First-principles data

La8RuIn2 [C2/m, No. 12] | r2SCAN | partial DOS of La 5d states at EF per eV and La atom 0.90 | partial DOS of La 4f states at EF per eV and La atom 0.11 | partial DOS of Ru 4d states at EF per eV and Ru atom 0.41 | partial DOS of In 5s states at EF per eV and In atom 0.015 | partial DOS of In 5p states at EF per eV and In atom 0.19
C5H9NO6S [P-1] | r2SCAN+rVV10 | V/N 9 Å³ per atom [lab value: volume 10.08 Å³/atom (295 K, diffraction)]
ScHfPtZn [F-43m, No. 216] | r2SCAN | interband ε2 at 3 eV 10 | interband ε2 at 5 eV 12
Y2Ir4SnGe3 [P-4m2, No. 115] | r2SCAN | average Bader volume of Y 15.2 Å^3 | average Bader volume of Ir 23.0 Å^3 | average Bader volume of Sn 17.2 Å^3 | average Bader volume of Ge 14.9 Å^3
Ca2CoNbO6 [P21/m, No. 11] | r2SCAN+U | computed bandgap 1.9 eV
CsKAuP [P21/m, No. 11] | r2SCAN+rVV10 | K quadrupolar coupling magnitude 1.15 MHz | highest nuclear quadrupole resonance frequency of potassium 0.578 MHz | zz component of the P electric-field-gradient tensor in its principal axis system -3.47 ×10²¹ V/m² | EFG asymmetry parameter η at the P site 0.31
La2Ni12P7 [P-6, No. 174] | r2SCAN | spectral width of the indefinite-permittivity range 0.00 eV | absorptive part ε2 of the interband dielectric function averaged from 800 to 2500 nm 41
VNiIr2 [R-3m, No. 166], 193Ir Mössbauer effect | r2SCAN | δIS (Ir, rel. to Ir metal) 1.01 mm/s
MgAuZn4 [F-43m, No. 216] | r2SCAN | elastic stiffness C11 115 GPa | elastic stiffness C12 89.6 GPa | elastic stiffness C44 42.8 GPa
Cs2LiPa2Se6 [C2/m] | r2SCAN+rVV10 | hole effective mass along the b axis 22 mₑ | m* of holes at 10° from the normal to (100) 42 mₑ
Nb3Pd2Cu [P4/mmm, No. 123] | r2SCAN | CIE L* 82 | CIELAB a* 3 | CIE b* 11 | chroma C* 11
TiFeCoIn [F-43m, No. 216] | r2SCAN | dNN(Fe–In) 2.65 Å | dNN(Ti–Co) 2.65 Å | dNN(Ti–Fe) 2.65 Å
CrFe4Ga [Imma] | r2SCAN | ρλ along the worst axis 21.3 ×10⁻¹⁶ Ω m² | degree of spin polarization of the current 54 %
LaNi4Ge [Cmmm, No. 65] | r2SCAN | shear modulus μ 53.9 GPa | modulus of elasticity in tension 144 GPa | ν 0.33 | mass density 8.50 g/cm^3 | B 142 GPa | elastic anisotropy index Aᵁ 0.45
ZrMnPt2 [I-4m2, No. 119] | r2SCAN (remark: metallic, and in good metals electrons carry most of the heat) | B/G ratio 2.59 | longitudinal wave velocity 4.52 km s⁻¹ | shear-wave speed cs 2.28 km s⁻¹ | Debye-averaged speed of sound 2.56 km s⁻¹ | Debye temperature θD 300 K | minimum lattice contribution to the thermal conductivity 0.78 W/(m K)
La2NiAg [P21/m, No. 11] | r2SCAN | average Bader volume of La 25.3 Å^3 | average Bader volume of Ni 23.3 Å^3 | average Bader volume of Ag 29.6 Å^3